Computed values

PET-OMAD-S (machine-learned potential) run on Pd₂Au₂Al (#139) (remark: without LO-TO splitting) finished: ω_max(Γ) = 314 1/cm
r²SCAN run on CsK₄CuO₂Se (#123), ε_[001] = -1.5%, uniaxial (remark: without LO-TO splitting) finished: ω_max(Γ) = 651 1/cm
PET-OMat-S (machine-learned potential) run on ZrSi₂CGe₂ (#44), -3% biaxial strain parallel to (100) (remark: without LO-TO splitting) finished: ω_max(Γ) = 674 1/cm
r²SCAN run on Hg₄CdSeTe₄ (#160), constrained to the Hg₄ZnSeTe₄ lattice (remark: without LO-TO splitting) finished: ω_max(Γ) = 169 1/cm
rVV10 run on Sn2TiTe6 (C2/m) (remark: without LO-TO splitting) finished: ω_max(Γ) = 209 1/cm
HSE run on La₂InSn₃Al₄ (#38) (remark: without LO-TO splitting) finished: ω_max(Γ) = 267 1/cm
HSE run on Cu₂CdGeS₃Se (#8) (remark: without LO-TO splitting) finished: ω_max(Γ) = 379 1/cm
MACE-MPA-0 (machine-learned potential) run on ScPtPdIn (F-43m), -3.6% biaxial strain in the (111) plane (remark: without LO-TO splitting) finished: ω_max(Γ) = 217 1/cm
r²SCAN run on MgCd₄S₅ (#160), -2.4% biaxial strain parallel to (112̄0) (remark: without LO-TO splitting) finished: ω_max(Γ) = 382 1/cm
PET-OMAD-S (machine-learned potential) run on SiO₂ (#33) (remark: without LO-TO splitting) finished: ω_max(Γ) = 1165 1/cm [experimental value: SiO2 (rutile (stishovite), P42/mnm): highest zone-centre phonon = 967 cm⁻¹ (Raman scattering)]
SOGGA run on TeO₂ (#43) (remark: without LO-TO splitting) finished: ω_max(Γ) = 701 1/cm [experimental value: TeO2 (P43212): highest zone-centre phonon = 786 cm⁻¹ (single crystal, 85 K, Raman scattering)]
PET-OMat-S (machine-learned potential) run on Ga₅PAsSb₃ (#160), ε_[112̄0] = +1.5%, uniaxial (remark: without LO-TO splitting) finished: ω_max(Γ) = 327 1/cm
GGA-PBEsol run on CdZn₄Se₄Te (#160), -0.8% biaxial strain parallel to (112̄0) (remark: without LO-TO splitting) finished: ω_max(Γ) = 232 1/cm
HSE run on NaPt₂Se₃ (#166) (remark: without LO-TO splitting) finished: ω_max(Γ) = 236 1/cm
r²SCAN run on BaClBr (#166) (remark: without LO-TO splitting) finished: ω_max(Γ) = 157 1/cm
HSEsol run on Ti₂Rh₂AsP (#115) (remark: without LO-TO splitting) finished: ω_max(Γ) = 347 1/cm